Task: estimate the PET-OMAD-S (machine-learned potential) result for K2Mg2AsP (No. 11) (2 + 2 superlattice).
Answer: volume 25.4 Å³/atom

Task: estimate the DFT-PBEsol result for SrGeBr (No. 166) (remark: doubtful: it relaxed to a cell whose proportions differ from the given one's by over 8%).
Answer: volume 33.2 Å³/atom

Q: What does PET-OMAD-S (machine-learned potential) give for Al3As2Sb (Cmc21)?
A: The volume is 24.8 Å³/atom.

Q: What does DFT (LDA) give for HfTi3Cu2 (No. 99)?
A: The volume is 15.1 Å³/atom.

Q: What does hybrid DFT (HSE06) give for Sr3Ti2HfO9 (P-3m1)?
A: The volume is 12.5 Å³/atom.

Task: estimate the DFT-PBEsol result for CaZn3Bi2N6 (No. 1).
Answer: volume 14.6 Å³/atom

Q: What does DFT (LDA) give for Li2TlAsBr6 (No. 148)?
A: The volume is 28.0 Å³/atom.

Q: What does DFT-PBEsol give for NbZrCGe (No. 187)?
A: The volume is 15.0 Å³/atom.

Task: estimate the DFT-PBEsol result for LaPtSi (No. 43).
Answer: volume 21.6 Å³/atom

Task: estimate the DFT (r2SCAN) result for HfIn (P21/m).
Answer: volume 21.6 Å³/atom

Task: estimate the DFT (LDA) result for W2Ge (No. 164).
Answer: volume 15.5 Å³/atom

As measured, unstrained CsF (Fm-3m) has a volume of 27.11 Å³/atom (diffraction).
Q: What does DFT-PBEsol give for rock-salt CsF (+1.5% biaxial strain in the (001) plane)?
A: The volume is 26.8 Å³/atom.